DFT results

Task: estimate the HSE06+D3 result for the point defect V<sub>S</sub><sup>0</sup> in InYS<sub>3</sub> (Cmc2<sub>1</sub>, orthorhombic).
Answer: change of the net moment by a vacancy 0.00 μB

Task: estimate the the study of a defect in HSE06 (with r²SCAN's lattice and size correction) result for the point defect Ca<sub>Y</sub> in orthorhombic YF<sub>3</sub> (Pnma, orthorhombic).
Answer: defect's acceptor level by HSE06, above the valence-band top 1.03 eV and defect's deepest level by HSE06, from the nearer band edge 1.03 eV

Task: estimate the DFT (r2SCAN) result for NbTaC (P3m1, trigonal).
Answer: formation energy -0.64 eV/atom

Q: What does hybrid DFT (HSE06) give for ZnIn2SnO6 (R3)?
A: The theoretical least direct gap is 3.05 eV.

Q: What does r²SCAN+U give for V<sub>16</sub>CrMg<sub>3</sub>O<sub>36</sub> (P1, triclinic)?
A: The formation energy is -2.47 eV/atom.

Q: What does DFT (r2SCAN) give for Al<sub>3</sub>CuNb<sub>2</sub> (R-3m, rhombohedral)?
A: The net magnetic moment is 0.00 μB/atom.

Q: What does an optimally tuned hybrid with spin-orbit coupling give for Ag<sub>2</sub>GeTeS<sub>2</sub> (Cc, monoclinic)?
A: The theoretical band gap is 1.37 eV.

Task: estimate the DFT (r2SCAN) result for Ga<sub>3</sub>Ni<sub>20</sub>B<sub>6</sub> (Fm-3m, cubic).
Answer: formation energy -0.32 eV/atom

In the lab, ZnS (F-43m) shows a band gap of 3.6 eV (β, 0 K).
Task: estimate the DD-RSH-CAM result for zinc-blende ZnS (F-43m, cubic).
Answer: theoretical band gap by DD-RSH-CAM 4.08 eV

Task: estimate the DFT (r2SCAN) result for Zr4PdCd (P4/mmm).
Answer: volume 21.3 Å³/atom

Q: What does DFT (PBEsol) give for Ni<sub>8</sub>LaSrB<sub>2</sub>(11-20) (P6/mmm, hexagonal) (non-spin-polarized)?
A: The work function is 3.71 eV.

Q: What does DFT (r2SCAN) give for GaTa<sub>5</sub>B<sub>2</sub> (I4/mcm, tetragonal)?
A: The bulk modulus is 236 GPa.

Measurements on Ti6Ge5 (Ibam) find a formation enthalpy of -772 kJ/mol (give or take 0.052, by the third law with an estimated entropy, at 298 K, by Knudsen effusion mass spectrometry).
Q: What does DFT (r2SCAN) give for Ti<sub>6</sub>Ge<sub>5</sub> (Ibam, orthorhombic)?
A: The formation energy is -0.71 eV/atom.

Task: estimate the DFT (r2SCAN) result for MgIr2Si (P4/mmm).
Answer: volume 14.0 Å³/atom

Q: What does DFT (r2SCAN) give for ZnOs<sub>5</sub>Si<sub>4</sub> (P4/mmm, tetragonal)?
A: The density is 14.58 g/cm³, the energy above competing phases is 60 meV/atom, the cohesive energy is 6.32 eV/atom and the states at Fermi level is 0.38 per eV per atom.

Q: What does DFT (r2SCAN) give for NaCa<sub>7</sub>O<sub>16</sub>(100) (P1, triclinic)?
A: The surface energy is 0.51 J/m2.

Task: estimate the DFT (r2SCAN) result for ZnNi<sub>15</sub>Ge<sub>4</sub>(102) (P4/mmm, tetragonal).
Answer: surface energy 2.35 J/m2

Task: estimate the DFT (r2SCAN) result for Co4GaSe8 (F-43m).
Answer: net magnetic moment 0.00 μB/atom

Task: estimate the DFT (PBEsol) result for NbB3 (C2/c).
Answer: volume 8.5 Å³/atom

Task: estimate the r²SCAN+rVV10 result for Al<sub>2</sub>Mg<sub>3</sub>Se<sub>6</sub> (R3, rhombohedral).
Answer: net magnetic moment 0.00 μB/atom

Task: estimate the the study of a defect (r²SCAN+rVV10, against HSE06's band edges) result for interstitial O in Sb2SiTe4 (R-3m).
Answer: defect's formation energy in mid-gap, under the growth that favours it 2.74 eV and interstitial's formation energy in mid-gap, from its element -1.82 eV

Task: estimate the DFT (r2SCAN) result for Pr2CuS (Cmcm) (remark: 4f moments left out).
Answer: net magnetic moment 0.00 μB/atom

Q: What does hybrid DFT (HSE06) give for Rb<sub>2</sub>SiAs<sub>2</sub> (Ibam, orthorhombic)?
A: The theoretical least direct gap is 2.05 eV and the theoretical band gap with spin-orbit coupling is 1.70 eV.

Q: What does DFT (r2SCAN) give for L12 AuPd<sub>3</sub>(221) (Pm-3m, cubic)?
A: The surface energy is 1.56 J/m2.

Task: estimate the r²SCAN+rVV10 result for RbCeTe2 (R-3m).
Answer: elongation of the equilibrium shape 1, flatness of the equilibrium shape 1.01, mean surface energy of the equilibrium shape 0.39 J/m² and formation energy of a 5 nm particle -1.526 eV per atom

Task: estimate the r²SCAN+rVV10 result for Sr3Ge2O7 (P21/m).
Answer: net magnetic moment 0.00 μB/atom

Task: estimate the DFT (r2SCAN) result for the (305) surface of GdAl4 (Imma).
Answer: surface energy 1.30 J/m2

Q: What does DFT (r2SCAN) give for Al<sub>2</sub>Au<sub>2</sub>Th (I4/mmm, tetragonal)?
A: The shear modulus is 47 GPa and the Young's modulus is 124 GPa.

Task: estimate the DFT (r2SCAN) result for Ni<sub>4</sub>Fe<sub>5</sub>(211) (I4/mmm, tetragonal).
Answer: surface energy 2.47 J/m2

Q: What does DFT (r2SCAN) give for the point defect V<sub>Sr</sub><sup>0</sup> in Sr<sub>3</sub>OTe<sub>2</sub> (Pnma, orthorhombic) (Sr-rich conditions)?
A: The formation energy is 6.12 eV.

Q: What does DFT (r2SCAN) give for Sr2FeO3 (Immm)?
A: The net magnetic moment is 0.00 μB/atom.

Q: What does DFT (r2SCAN) give for SnAl<sub>4</sub>C<sub>4</sub> (P6<sub>3</sub>mc, hexagonal) (remark: no self-trapped carrier was found)?
A: The hole self-trapping energy is 0.00 eV.